Calculated properties

[r2SCAN] CuAl2-type Ta2Ni(100) in I4/mcm, no spin: surface energy = 3.03 J/m2
[r2SCAN] Ca3Mg6Si5 in P63/m, carriers: holes, per-atom: 0.05: superconducting temperature with 0.05 holes per atom in r2SCAN = 1.1 K, superconducting temperature by anisotropic theory with 0.05 holes per atom in r2SCAN = 1.4 K, electron-phonon coupling λ with 0.05 holes per atom in r2SCAN = 0.43, logarithmic mean energy of the phonons that couple with 0.05 holes per atom in r2SCAN = 17.5 meV
[Ziman's formula (on r2SCAN's electron-phonon coupling, with PBEsol's spin-orbit correction)] CaIrAl4As2 in R-3m, spin-orbit: if heavy: rise of the phonon-limited resistivity with temperature at 300 K in r2SCAN, with any correction for spin-orbit coupling = 0.405 % per K
[r2SCAN+U+rVV10] Cd2Ni3O8 in C2/m, temperature: 300: lattice thermal conductivity in its best direction at 300 K by the Boltzmann equation in r2SCAN+U = 15.76 W/(m K), mean lattice thermal conductivity with one isotope of each element at 300 K by the Boltzmann equation in r2SCAN+U = 13.74 W/(m K), share of the heat-carrying phonons' scattering that is by four-phonon collisions at 300 K by the Boltzmann equation in r2SCAN+U = 3.6 %, free path beyond which half of the heat is carried at 300 K by the Boltzmann equation in r2SCAN+U = 82.1 nm, lattice thermal conductivity along a at 300 K by the Boltzmann equation in r2SCAN+U = 12.06 W/(m K), lattice thermal conductivity along b at 300 K by the Boltzmann equation in r2SCAN+U = 13.00 W/(m K)
[r2SCAN+U, with HSE06's ε∞] Na6Cu3Ti2GeO12 in P-1: static dielectric constant = 16.6
[DD-r2SCANH with spin-orbit coupling] BaSbSe2F in P21: calculated band gap = 2.15 eV
[r2SCAN+rVV10] GeCl3 in R-3c: formation energy = -0.82 eV/atom
[r2SCAN] ScAl2 in P63/mmc: formation energy = -0.52 eV/atom; vs experiment: ScAl2 (Fd-3m): formation enthalpy = -141.6 kJ/mol, or -0.4892 eV/atom (reaction calorimetry)
[r2SCAN+rVV10] rocksalt barium selenide: volume = 36.1 Å³/atom; vs experiment: volume = 35.94 Å³/atom (diffraction)
[HSE06] TlIn5P6 in P31m: calculated band gap = 1.13 eV
[r2SCAN] MnNi2Al3 in Cmmm: bulk modulus = 142 GPa
[r2SCAN] Ru2Ga2Ge6Te3 in P-6m2: volume = 23.0 Å³/atom
[r2SCAN+rVV10] ScGeSb in P4/nmm: volume = 21.2 Å³/atom
[r2SCAN] FeCoBeAl in P4mm: density = 5.91 g/cm³, cohesive energy = 4.44 eV/atom, states at Fermi level = 0.379 per eV per atom
[HSE06] Li2TaNbO4 in P-6m2: calculated least direct gap = 2.24 eV
[Boltzmann equation in PET-MAD, on a structure that the potential relaxed and DFT didn't] delafossite CuAlO2 in R-3m, temperature: 300: mean lattice thermal conductivity at 300 K by the Boltzmann equation in a learned potential = 60.87 W/(m K), lattice thermal conductivity in its best direction at 300 K by the Boltzmann equation in a learned potential = 78.30 W/(m K), lattice thermal conductivity in its worst direction at 300 K by the Boltzmann equation in a learned potential = 52.15 W/(m K), ratio of the best direction's lattice thermal conductivity to the worst's at 300 K by the Boltzmann equation in a learned potential = 1.50, mean lattice thermal conductivity with one isotope of each element at 300 K by the Boltzmann equation in a learned potential = 62.09 W/(m K), mean width of the phonons, as a share of their frequency, at 300 K by the Boltzmann equation in a learned potential = 1.12 %; vs experiment: thermal conductivity = 3.5 W/(m K) (delafossite, 298 K)